Formula, Symmetry, Case, Method, Remark, Calculated energy band gap [eV], experimental value
NiCu3In2, P-3m1, -, PBEsol+DMFT, -, 0.0, -
rhombohedral Ta₂BaAs₂O₁₁, "R-3m, #166", +1.2% (11-20) biaxial strain, AM05, -, 2.7, -
Cs2SiAsP, Ima2, -, r²SCANh, -, 2.0, -
monoclinic AlGaO₃, "Cm, #8", -, HSE06, -, 5.0, "AlGaO3 (alloy, R-3c): band gap = 6.45 eV (film, XPS energy-loss onset)"
orthorhombic AgCu₃Cs₄, "Pmm2, #25", +2% (001) biaxial strain, HISS, -, 0.0, -
monoclinic Sn₂CoFeSi₂, "C2, #5", -, HSE06, -, 0.0, -
tetragonal CrZrN, "P4/nmm, #129", -, HSE06, -, 0.0, -
monoclinic AlGa₃N₃Sb, "Cm, #8", -, HSE12s+SOC, doubtful, 0.3, -
monoclinic AuNO₂F₆, "P2/m, #10", at a pressure of 1 GPa, r²SCAN+D3(BJ), -, 2.4, -
tetragonal AlGa₄N₄As, "I-4m2, #119", at a pressure of 5 GPa, PBEsol, -, 0.0, -
Tl2PdHgCl6, C2/m, +4.5% shear strain between [001] and [010], PBEsol, -, 1.4, -
Sc2O2Se, P-3m1, -, HSE06, -, 2.1, -
cubic VPd, "Pm-3m, #221", -, optB88-vdW+SOC, -, 0.0, -
tetragonal Mo₂ZrHfGe₂, "I4mm, #107", -, HISS, -, 0.0, -
rhombohedral ZnCd₃Se₂Te₂, "R3m, #160", -, LDA, -, 0.1, -
tetragonal lanthanum orthoniobate, "I4₁/a, #88", -, HSE06, -, 5.8, "LaNbO4 (monoclinic fergusonite, C2/c): band gap = 4.35 eV (powder, UV-vis diffuse reflectance)"